CdMgO4Zn2 (#119), +1% biaxial strain in the (001) plane by M06-2X => calculated bandgap 5.69 eV
barium disilicide (#212), -2.4% biaxial strain in the (001) plane by PET-OMat-S (machine-learned potential) => mean atomic volume 25.3 Å³ per atom; vs lab value: unstrained BaSi2 (P-3m1): volume = 25.20 Å³/atom (diffraction)
Ag2BaZn (#166) by PBEsol => mean atomic volume 25.3 Å³ per atom
1T-HfS2 (P-3m1) by r2SCAN+D3(BJ) (remark: doubtful) => c-axis component of the lattice thermal conductivity tensor at room temperature 2.726 W/m·K
titanium trialuminide (#221), at 12 GPa by HISS (remark: without LO-TO splitting) => highest optical phonon frequency at Γ 418 cm-1
NiPd4 (#139), +2% uniaxial strain along [110], other dimensions held by HSE06 => net magnetization 0.50 μB per atom
AsCaNi2Si (#107) by PET-OMat-S (machine-learned potential) => mean atomic volume 15.9 Å³ per atom
CGaZr2 (#160) by r²SCAN => unit cell dimension a 3.317 angstrom, lattice parameter c 21.46 angstrom, mass density 6.436 g/cm³, mean nearest-neighbour distance 2.467 angstrom, shortest distance between gallium and a neighbouring atom 2.999 angstrom
MoRh6Si (P4/mmm) by PET-OMAD-S (machine-learned potential) => compression modulus 272 GPa
Rh2SnTi (#139) by PET-MAD-S 1.6 (machine-learned potential) => Voigt–Reuss–Hill shear modulus 67.83 GPa, E_VRH 180.1 GPa, single-crystal elastic constant C11 233.0 GPa, single-crystal elastic constant C12 146.8 GPa, single-crystal elastic constant C13 131.8 GPa, single-crystal elastic constant C33 281.4 GPa
BeSe2Te3Zn4 (#8) by SevenNet-l3i5 (machine-learned potential) (remark: without LO-TO splitting) => highest optical phonon frequency at Γ 440 cm-1
AgAu2RbSe2 (#12) by r2SCAN+D3(BJ)-ATM => harmonic average of the effective mass of holes over crystal directions 0.442 m_0